Computed values

compound	space group	case	theory	remark	magnetic moment [μ_B/atom]	measured
pyrochlore Lu2V2O7	Fd-3m	at 2 GPa	r2SCAN meta-GGA	-	0.18	Lu2V2O7 (Fd-3m): net moment = 0.176 μB/atom (at 5 K, by magnetisation measurements, on a polycrystal)
MnNiSe₂O₈	P3̄m1	-	mTASK	not the ground state	0.58	-
α′-CoFe	-	-	rVV10	-	2.25	saturation moment per atom = 2.35 μB (CuZn type, 0 K, ordered state)
MnFe₃	Fm3̄m	-	GGA-PBEsol	-	1.78	-
CoCrCl₆	R3̄	-	DFT-LDA	-	0.12	-
Gd₂Co₂B₃C	P1	under 6 GPa	r2SCAN meta-GGA	-	1.84	-
KFeO₃	Pm3̄m	two-up, one-down spin sequence	GGA-PBEsol	-	0.33	-
BaVSe2H	P4/mmm	-	AM05	not the ground state	0.00	-
Ti₂O₃	Ia3̄	at the lattice parameters of Mn₂O₃	r2SCAN meta-GGA	-	0.39	-
Fe4Co4PtNi	Amm2	-4.5% uniaxial strain along [001]	r2SCAN meta-GGA	-	1.93	-
CrPd₈	I4/mmm	magnetic moments reversed on every other (001) plane	r2SCAN meta-GGA	-	0.00	-
Lu₂Mn₂O₃Se₂	I4/mmm	at the lattice parameters of Lu₂Fe₂O₃Se₂	HSE06 hybrid DFT	-	1.11	-
Cr₃PtAu₄	P2/m	+2.4% strain applied along the [100] axis	HSE06 hybrid DFT	-	0.00	-
BaLaFeSnO₆	Pc	-	GGA-PBEsol	not the ground state	0.50	-
Ba2MnP2O8	C2/m	+1.6% biaxial strain in the (001) plane, other dimensions held	GAM	-	0.38	-
C₄H₁₄F₂CoN₂O₆	P2₁/c	-	GGA-PBEsol	-	0.10	-
Sr₄Cr₃O₁₀	I4/mmm	(001) biaxial strain, ε = -0.8%	r2SCAN meta-GGA	not the ground state	0.35	-
PtNi₄	Immm	-	r2SCAN meta-GGA	-	0.67	-
BaVAs₂O₈	C2/m	-	r2SCAN-L	-	0.08	-
MnV₂Te₄	Cm	-	BEEF-vdW	-	0.48	-
Sc₂Co₃Ir₃B₄	P6/mmm	+2.25% [11̄00]/[0001] shear strain	GGA-PBEsol	-	0.00	-
Mn3Co2Pt3Ni4	P2/m	+2.25% shear strain between [100] and [010]	LDA (VWN)	-	1.18	-
FeMn₂S₄	C2/m	-	HSE06 hybrid DFT	doubtful: the cell isn't fully relaxed	1.71	-
La₃Fe₂N₆	I4/mmm	at the lattice parameters of La₃V₂N₆	SOGGA	-	0.48	-
CrAsSe₄	C2/m	two-up, one-down spin sequence	HSE06 hybrid DFT	-	0.11	-
VAg₈	I4/mmm	-	WC	-	0.38	-
CrGeO₃	Pmma	magnetic moments reversed on every other (100) plane	MN12-SX	-	0.00	-
LaMn₂Sn₂N	Cmmm	-	HSE06 hybrid DFT	-	0.00	-
InMn₂Rh₃	P4/mmm	-1.6% strain applied along the [001] axis	EV93	-	1.39	-
RbAmO₂F₂	R3̄m	(112̄0) biaxial strain, ε = +0.75%	GGA-PBEsol	-	0.67	-
Mn₂IrCo₃Ga₂	P4̄m2	-	mBEEF	-	1.21	-
cubic CaMnO₃	-	-	HSE06 hybrid DFT	not the ground state	0.60	-